Compound & Symmetry & System & Functional & Remark & Average volume per atom [Å^3/atom] & expt. \\
\hline
Sn$_4$Ge$_3$Si$_5$ & No. 8 & - & DFT-PBEsol & - & 26.6 & - \\
wurtzite InSb & No. 186 & initial space group Cmc21 & vdW-DF-C09 & - & 35.3 & InSb (F-43m): volume 33.98 Å³/atom (diffraction) \\
ordered Ga$_{0.75}$Al$_{0.25}$As & No. 115 & - & DFT (r2SCAN) & - & 22.8 & - \\
Dy2FeGa8 & P4/mmm & - & DFT-PBE & - & 18.3 & - \\
tantalum niobium oxide TaNbO$_5$ & No. 26 & under biaxial strain of +2.4% in the (010) plane & PET-MAD-S 1.6 (machine-learned potential) & - & 18.4 & - \\
gallium aluminum nitride Ga$_2$AlN$_3$ & No. 8 & uniaxial strain ∥ [100]: +1.5% & DFT-PBE & - & 11.6 & - \\
beryllium tantalum vanadium carbide Be$_2$TaVC$_2$ & No. 187 & - & DFT-PBEsol & - & 8.5 & - \\
ordered MoS$_{0.5}$Se$_{1.5}$ & No. 164 & - & GFN1-xTB (tight binding) & doubtful: it relaxed to a cell whose proportions differ from the given one's by over 8% & 19.7 & - \\